First-principles data

| Crystal | Space group | System | observed | Theory | Remark | Result |
|---|---|---|---|---|---|---|
| BaSrMg2In6 | No. 21 | (001) plane strained biaxially by -1.5% | - | DFT (PBEsol) | - | V/N 27.3 Å³ per atom |
| V2Pt3S6Se4 | No. 156 | in the unit cell of Nb2Pt3S6Se4 | - | HSE06+D3(BJ) | - | net magnetization 0.14 μ_B/atom |
| Ba4SnGeBi4 | Cm | +1.2% biaxial strain in the (010) plane | - | DFT (r2SCAN) | - | E_strain 1.588 meV/atom; mean in-plane normal stress in the tension-positive convention 0.623 GPa |
| NbSe2 | No. 194 | (0001) plane strained biaxially by -3% | unstrained NbSe2 (P-6m2): volume 22.24 Å³/atom (diffraction) | rev-vdW-DF2 | - | V/N 20.6 Å³ per atom |
| NaZnI3 | C2/m | - | - | r²SCAN+rVV10 | - | ΔHf -1.15 eV per atom |
| SrCu2Se2 | No. 15 | - | - | hybrid DFT (HSE06) | - | calculated electronic band gap 1.56 eV |
| Ti3PtO | No. 221 | - | - | MS-B86bl | - | calculated electronic band gap 0.00 eV |
| CaLaY2Te4 | No. 10 | - | - | PET-OMAD-S (machine-learned potential) | - | minimum optical phonon frequency ω_min at the Γ point (imaginary modes negative) 41.28 cm-1 |
| TiNb2WC4 | R3m | - | - | hybrid DFT (HSE06) | - | V/N 10.5 Å³ per atom |
| MgCd2Zn4Te7 | No. 160 | - | - | DFT-LDA | doubtful: it includes the strain energy of another functional's geometry | ΔHf -0.31 eV per atom |
| Zn2STe | No. 122 | - | - | Stillinger-Weber (force field) | - | G_VRH 34.50 GPa; Young's modulus E in the Hill approximation 91.88 GPa; elastic stiffness constant C11 121.1 GPa; elastic stiffness constant C12 68.10 GPa; elastic stiffness constant C13 77.35 GPa; elastic stiffness constant C33 134.7 GPa |
| TiMoRu2 | No. 123 | - | - | DFT-LDA | doubtful: the average over energy may be far from the value at the Fermi level itself, and can even change the other way | DOS within ~0.2 eV of EF 0.776 states/eV per atom |
| LiBGeS4 | No. 82 | - | - | DFT (PBEsol) | - | low-frequency dielectric constant 8.3 |
| AgBC4N4 | No. 215 | uniaxial strain ε = -0.8% along [001] | - | DFT (PBEsol) | - | E_strain 0.041 meV/atom; σ (uniaxial, tension positive) -0.054 GPa |
| AuInSb | No. 107 | - | - | r²SCAN+SOC | - | ΔHf 0.10 eV per atom |
| TaPtGe | No. 11 | - | - | HISS+SOC | - | calculated electronic band gap 0.00 eV |
| La2Ni4InSi3 | No. 115 | - | - | BEEF-vdW | - | DOS within ~0.2 eV of EF 0.709 states/eV per atom |
| FePt6Au | P4/mmm | - | - | MACE-MPA-0 (machine-learned potential) | - | ΔHf -0.09 eV per atom |
| FePt2Pd6 | No. 12 | - | - | AM05 | - | calculated electronic band gap 0.00 eV |
| Na2LiFeH6 | No. 164 | ↑↑↓ | - | vdW-DF-cx | - | net magnetization 0.03 μ_B/atom |
| HfMoCN | No. 160 | - | - | DFT-LDA | - | DOS within ~0.2 eV of EF 0.392 states/eV per atom; Fermi-surface average of vF 5.196 10⁵ m/s |
| BeAg2GeS4 | I-4 | - | - | DFT-LDA | doubtful: it includes the strain energy of another functional's geometry | ΔHf -0.50 eV per atom |
| LaCu2O4 | I41/a | - | - | DFT (PBEsol) | - | DOS within ~0.4 eV of EF 0.397 states/eV per atom; spin polarisation in the vicinity of the Fermi level 10.16 %; G_VRH 44.80 GPa; Young's modulus E in the Hill approximation 122.7 GPa; elastic stiffness constant C11 195.9 GPa; elastic stiffness constant C12 109.1 GPa |
| Fe4Pd4Co5 | No. 87 | - | - | EAM (force field) | - | minimum optical phonon frequency ω_min at the Γ point (imaginary modes negative) 85.14 cm-1 |
| TaTi5Pt2 | No. 115 | in the unit cell of TaTi5Fe2 | - | EAM (force field) | - | elastic stiffness constant C44 16.93 GPa; ν (Hill average) 0.400; vL (polycrystal) 4.755 km s⁻¹; transverse elastic wave velocity in the polycrystal 1.944 km s⁻¹; Debye temperature derived from elastic moduli 258.4 K |
| Ti2V2CN3 | No. 65 | - | - | DFT (r2SCAN) | - | calculated electronic band gap 0.00 eV |
| B2 NiMn | Pm-3m | -0.5% biaxial strain in the (001) plane | unstrained NiMn (Pm-3m): volume 13.23 Å³/atom (diffraction) | MEAM (force field) | - | V/N 11.8 Å³ per atom |
| N | P42/mnm | - | - | vdW-DF-C09 | - | electron band mass 1.21 m_e |
| Au4In3Sn3 | No. 13 | - | - | PET-OMat-S (machine-learned potential) | without LO-TO splitting | top zone-centre optical mode 132 cm-1 |
| Pb3O4 | Pbam | - | Pb3O4 (tetragonal, P42/mbc): formation enthalpy -734.7 kJ/mol (298 K) | DFT-LDA | doubtful: it includes the strain energy of another functional's geometry | ΔHf -1.26 eV per atom |
| Ag2ReF6 | No. 164 | - | - | SevenNet-0+D3(BJ) (machine-learned potential) | doubtful: it relaxed to a cell whose proportions differ from the given one's by over 8% | elastic stiffness constant C44 4.76 GPa; ν (Hill average) 0.430; vL (polycrystal) 3.050 km s⁻¹; transverse elastic wave velocity in the polycrystal 1.067 km s⁻¹; Debye temperature derived from elastic moduli 151.3 K |
| double perovskite LiBa2O6I | - | - | - | DFT-LDA | - | G_VRH 60.58 GPa; Young's modulus E in the Hill approximation 152.2 GPa; elastic stiffness constant C11 157.8 GPa; elastic stiffness constant C12 77.26 GPa; elastic stiffness constant C44 79.63 GPa |